DFT (r2SCAN) run on Hf3Ni2OsAl3 intermetallic (space group P-62m, no. 189), without spin polarization finished: E_f = -0.7 eV per atom
r2SCAN+U run on CrTiTaO6 (chromium titanium tantalum oxide) (space group P42nm, no. 102) finished: net magnetization = 0.0 μB/atom
hybrid DFT (HSE06) run on Cu2HfN2 (copper hafnium nitride) (space group P-3m1, no. 164) finished: net magnetization = 0.0 μB/atom
hybrid DFT (HSE06) run on Na7AsTe2 (space group I4/mmm) finished: calculated band gap = 1.1 eV
DFT (PBE) run on CaY3H5 (calcium yttrium hydride) (space group P4/nmm, no. 129) finished: V/N = 16 Å^3/atom
r2SCAN+U run on CuVF8 (copper vanadium fluoride) (space group P21212, no. 18) finished: V/N = 12 Å^3/atom
DFT (r2SCAN) run on TiGaAlGe (titanium gallium aluminum germanide) (space group I-4m2, no. 119) finished: shear modulus G = 76 GPa, modulus of elasticity = 187 GPa
r2SCAN+U run on Ag2NiFeF7 (silver nickel iron fluoride) (space group Imma, no. 74) finished: V/N = 13 Å^3/atom
an optimally tuned hybrid with spin-orbit coupling run on wolframite indium tantalate (space group P2/c, no. 13) finished: calculated band gap = 5.9 eV
r2SCAN+rVV10 run on gallium oxybromide (GaOBr) (space group Pca21, no. 29) finished: V/N = 21 Å^3/atom
vdW-DF-cx run on magnesium dichloride (MgCl2) (space group Pnma, no. 62) finished: D_calc = 2.39 g cm⁻³, energy relative to competing phases = 12 meV atom⁻¹; vs measured: MgCl2 (R-3m): density = 2.316 g/cm³ (293 K)
r2SCAN+U run on MnFe2TcO6 (space group R32) finished: V/N = 11 Å^3/atom
DFT (r2SCAN) run on full-Heusler LiRhGa2 finished: average lithium binding energy Eb = 0.83 eV per atom, volume change upon lithium uptake relative to the lithium-free structure = 10.9 %, average voltage for full Li extraction = 0.83 V, E_hull of the fully Li-depleted phase (that phase excluded from the hull) = 81 meV atom⁻¹, energy above hull after full Li removal = 81 meV atom⁻¹
PBEsol+DMFT at 600 K with a fixed double counting, paramagnetic run on HfMnSi (space group P-62m), double counting: fixed, kelvin: 600 finished: PM-state E_gap (DMFT) = 0.0 eV, m*/m_DFT from DMFT = 3.4, γ_DMFT per f.u. = 37.5 mJ/(mol K²), largest PM-state long-lived site magnetic moment along one axis calculated with DMFT = 1.8 Bohr magnetons, maximum root-mean-square z component of the instantaneous local moment in DMFT = 2.58 Bohr magnetons
DFT (PBE) run on barium orthotitanate (Ba2TiO4) (space group C2/m, no. 12) finished: D_calc = 5.08 g cm⁻³, energy relative to competing phases = 12 meV atom⁻¹, cohesive energy Ec = 6.10 eV per atom; vs measured: Ba2TiO4 (P21/c): density = 5.3 g/cm³ (pycnometric)
DFT (r2SCAN) run on KCo2(PO4)2 (space group R-3, no. 148) finished: net magnetization = 0.0 μB/atom
DFT (PBE) run on TmAu3In2 intermetallic (space group P-3m1, no. 164) finished: D_calc = 12.95 g cm⁻³, energy relative to competing phases = 84 meV atom⁻¹, D(EF) = 0.36 per eV per atom
DFT (r2SCAN) run on AgCuF3 (silver copper fluoride) (space group Imma, no. 74) finished: E_f = -1.6 eV per atom
DFT (PBE) run on Cs2AgI3 (space group Cmc21) finished: V/N = 53 Å^3/atom; vs measured: Cs2AgI3 (Pnma): volume = 45.63 Å³/atom (diffraction)
DD-RSH-CAM with spin-orbit coupling run on In2Se2S (space group R3m, no. 160) finished: calculated band gap = 1.8 eV
DFT (r2SCAN) run on PrPaO4 (praseodymium protactinium oxide) (space group I41/amd, no. 141) finished: D_calc = 8.73 g cm⁻³, energy relative to competing phases = 29 meV atom⁻¹
HSE06+D3 run on bismuth copper oxysulfide (BiCuOS) (space group P4/nmm, no. 129) finished: calculated direct band gap = 1.86 eV, calculated electronic band gap Eg with SOC included = 1.19 eV, D_calc = 8.74 g cm⁻³, energy relative to competing phases = -61 meV atom⁻¹; vs measured: band gap = 1.1 eV (tetragonal ZrCuSiAs type, powder, 300 K, UV-Vis diffuse reflectance)
DFT (r2SCAN) run on PtSiS (space group Pbca, no. 61) finished: V/N = 17 Å^3/atom
DFT (r2SCAN) run on LaPd2Pt3 intermetallic (space group P6/mmm, no. 191) finished: net magnetization = 0.0 μB/atom